First-principles data

Crystal, Space group, Case, Functional, Result, lab value
MnPtBi, P4₂/mmc, -, MACE-MPA-0 (machine-learned potential), G_VRH 24.73 GPa; isotropic Young's modulus in the Voigt–Reuss–Hill (VRH) scheme 67.71 GPa; C11 120.1 GPa; C12 61.81 GPa; C13 65.42 GPa; C33 155.2 GPa, -
LaSbIn2O6, R32, -, PBEsol, enthalpy of formation -1.87 eV per atom, -
Au₂Ga, I4/mmm, -, PBEsol, D(E) averaged from about 0.2 eV below to about 0.2 eV above EF 0.294 states/eV per atom; mean magnitude of the group velocity on the Fermi surface 10.36 10⁵ m/s; G_VRH 9.26 GPa; isotropic Young's modulus in the Voigt–Reuss–Hill (VRH) scheme 27.14 GPa; C11 134.3 GPa; C12 126.6 GPa, -
Bi4S3Te3, R3m, -, PBE+D3(BJ), enthalpy of formation -0.36 eV per atom, -
thortveitite-type Mg2As2O7, C2/m, -, PET-OMat-S (machine-learned potential), average volume per atom 12.3 Å^3/atom, volume = 11.77 Å³/atom (diffraction)
Co₂Ag₃Cu₁₁, P3m1, -, MACE-MPA-0 (machine-learned potential), G_VRH 42.77 GPa; isotropic Young's modulus in the Voigt–Reuss–Hill (VRH) scheme 114.9 GPa; C11 195.2 GPa; C12 117.3 GPa; C13 69.79 GPa; C33 202.0 GPa, -
LiCuS, P63/mmc, +3% biaxial strain in the (0001) plane, PBE, strain perpendicular to the (0001) plane -2.901 %, -
TiGeSi, F222, "+1% biaxial strain in the (001) plane, other dimensions held", PBEsol, mean nearest-neighbor separation 2.579 angstrom; shortest Si–neighbor distance in the first coordination shell 2.577 angstrom; maximum first-shell Si–neighbour separation r_max 2.841 angstrom, -